Computed values

With DFT-HSE06, we obtain for Ba2PtH6 (Cmce) a calculated VBM–CBM gap of 2.69 eV. Calculations on CaAgBi (P63mc) with DFT-HSE06 (remark: without spin-orbit coupling) yield a calculated VBM–CBM gap of 0.13 eV. With r2SCAN+rVV10, we obtain for CaLi₂Se₄Si (I4̄2m, tetragonal) a calculated VBM–CBM gap of 2.21 eV. With DFT-HSE06, we obtain for BiO₄Sc (Cmmm, orthorhombic) a calculated VBM–CBM gap of 1.75 eV. Calculations on MnSe₅Zn₄ (Cm, monoclinic) with DFT-r2SCAN yield a calculated VBM–CBM gap of 1.90 eV. With GW (G0W0@r2SCAN), we obtain for BaO₆Sb₂ (P3̄1m, trigonal) a calculated VBM–CBM gap of 5.65 eV. Calculations on orthorhombic BaCl2 (Pnma) with DFT-HSE06 yield a calculated VBM–CBM gap of 6.35 eV. Calculations on rucklidgeite (Bi₂PbTe₄) with evGW0 yield a calculated VBM–CBM gap of 0.79 eV. Experimentally, Bi2PbTe4 (R-3m) has a band gap of 0.23 eV (an indirect gap, at 17 K, by angle-resolved photoemission, on a single crystal). Calculations on Zr2Ni17 (P63/mmc) with DFT-r2SCAN yield a calculated VBM–CBM gap of 0.00 eV. Calculations on CrMoS4 (P-6m2) with r2SCAN+rVV10 yield a calculated VBM–CBM gap of 0.00 eV. With DFT-HSE06, we obtain for Cl₆Rb₂Si (Fm3̄m, cubic) a calculated VBM–CBM gap of 4.43 eV. Calculations on Cr (Pm-3n) with DFT-r2SCAN yield a calculated VBM–CBM gap of 0.00 eV. Experiment gives Cr (phase not stated) a band gap of 0 eV (metallic, no gap). With DFT-r2SCAN, we obtain for gamma-Ca2SiO4 (Pnma) a calculated VBM–CBM gap of 4.80 eV. With DFT-HSE06, we obtain for HS₂Sb (Pnma, orthorhombic) a calculated VBM–CBM gap of 2.41 eV. Calculations on 19H-CSi with DFT-HSE06 yield a calculated VBM–CBM gap of 2.87 eV. Measurements on CSi (6H, P63mc) find a band gap of 3.03 eV (300 K). Calculations on Ba₂SSe₃Si (P2₁/m, monoclinic) with r2SCAN+rVV10 yield a calculated VBM–CBM gap of 2.88 eV. With DFT-r2SCAN, we obtain for BaLi₂Te₂ (P3̄m1, trigonal) a calculated VBM–CBM gap of 2.54 eV. With DFT-HSE06, we obtain for BaLa₂S₄ (I4̄2d, tetragonal) a calculated VBM–CBM gap of 3.00 eV. Calculations on SiTe₄Zn₂ (I4̄, tetragonal) with DFT-HSE06 yield a calculated VBM–CBM gap of 1.61 eV. With DD-r2SCANH with spin-orbit coupling, we obtain for AlInSb₂ (P4̄m2, tetragonal) a calculated VBM–CBM gap of 1.14 eV. With DFT-HSE06, we obtain for BaCdS₂ (Pmc2₁, orthorhombic) a calculated VBM–CBM gap of 2.36 eV. Calculations on GaNb₂O₈V (P2₁2₁2, orthorhombic) with DFT-HSE06 yield a calculated VBM–CBM gap of 2.55 eV. Calculations on S₃Zr₂ (C2/m, monoclinic) with DFT-r2SCAN yield a calculated VBM–CBM gap of 0.00 eV. With DFT-HSE06, we obtain for Lu2Cu2In (P4/mbm) a calculated VBM–CBM gap of 0.00 eV.